Computed values

At the r2SCAN+rVV10 level, the (001) surface of Ge3Si5 in Pmma shows an ionization potential of 4.82 eV.

At the PBEsol level, a CuBe4AlO6(11-20) slab in P63/mmc shows an ionization potential of 4.58 eV.

At the r2SCAN+U level, the (100) surface of NiO2 in Fd-3m (no spin) shows an ionization potential of 6.87 eV.

At the r²SCAN level, a chalcopyrite CaGeN2(1 1 0) slab shows an ionization potential of 4.59 eV.

At the r2SCAN+rVV10 level, an ottemannite tin sesquisulfide(0 0 1) slab shows an ionization potential of 5.46 eV. Measurements on Sn2S3 (Pnma) find an ionisation energy of 4.66 eV (single crystal, XPS valence band edge and secondary electron cutoff).

According to r²SCAN, a NaLa(O2)2(0 0 1) slab in I41/amd has an ionization potential of 5.06 eV.

According to r²SCAN, a lanthanum oxytelluride(1 0 3) slab in I4/mmm has an ionization potential of 3.63 eV.

According to r²SCAN, a Be4BPS4(0 1 0) slab in Pmn21 has an ionization potential of 5.66 eV.

At the r²SCAN level, a tetragonal zirconium oxysulfide(0 0 1) slab shows an ionization potential of 6.97 eV.

At the r2SCAN+rVV10 level, an Au2Mo4S9(0 0 1) slab in P21 shows an ionization potential of 5.00 eV.

According to r²SCAN, a Li4Ca3Ge2N6(2 0 -1) slab in C2/m has an ionization potential of 3.64 eV.

According to r2SCAN+rVV10, a SrLa2O4(01-15) slab in R-3m has an ionization potential of 4.71 eV.

According to r²SCAN, the (10-1) surface of Cr2GeO5 in C2/c has an ionization potential of 5.53 eV.

According to r2SCAN+U+rVV10, a CsMoReO7(0 1 0) slab in Cc has an ionization potential of 6.18 eV.

According to r2SCAN+rVV10, a BiZnO2Cl(1 0 0) slab in P21/m has an ionization potential of 7.21 eV.

According to r²SCAN, an yttrium orthoaluminate(10-14) slab in R-3c has an ionization potential of 6.74 eV.

According to r²SCAN, an actinium oxychloride(0 0 1) slab in P4/nmm has an ionization potential of 7.03 eV.

According to r2SCAN+rVV10, the (10-10) surface of La3ReO6Cl3 in P63/m has an ionization potential of 4.67 eV.

According to r²SCAN, an In2GaTe3(2 0 -1) slab in C2/m has an ionization potential of 5.27 eV.

According to r2SCAN+rVV10, a Na3Ca2Th3F18(1 1 0) slab in I-43m has an ionization potential of 2.85 eV.

According to r²SCAN, a RbInO2(1 0 2) slab in Pbca has an ionization potential of 3.55 eV.

According to r²SCAN, a Ba8Sn3Sb4O24(0 1 0) slab in Cmmm has an ionization potential of 5.10 eV.

At the r2SCAN+rVV10 level, a CaTbAlTe4(1 2 1) slab in Pnma (remark: 4f levels left out) shows an ionization potential of 5.13 eV.

According to r²SCAN, the (001) surface of Rb2Hf2O5 in C2/m has an ionization potential of 4.66 eV.

At the r²SCAN level, a tetragonal magnesium orthotitanate(1 1 0) slab shows an ionization potential of 6.24 eV.

At the r2SCAN+U+rVV10 level, a (1 0 0) slab of TiVO4(OH) in P21/c shows an ionization potential of 8.06 eV.

According to r²SCAN, a KNbS2(0001) slab in P63/mmc has an ionization potential of 2.16 eV.

At the r²SCAN level, an ordered Sn0.75Ge0.25O2(1 0 0) slab in Cmmm shows an ionization potential of 7.91 eV.

According to r²SCAN, a Eu6TeO12(0001) slab in R-3 has an ionization potential of 5.41 eV.

At the r²SCAN level, a Cs2As3(1 0 1) slab in Fddd shows an ionization potential of 2.83 eV.

According to r²SCAN, the (110) surface of La3AlO6 in Cmc21 has an ionization potential of 4.77 eV.

At the r²SCAN level, a SrLaAlTiO6(1 1 0) slab in F-43m shows an ionization potential of 6.43 eV.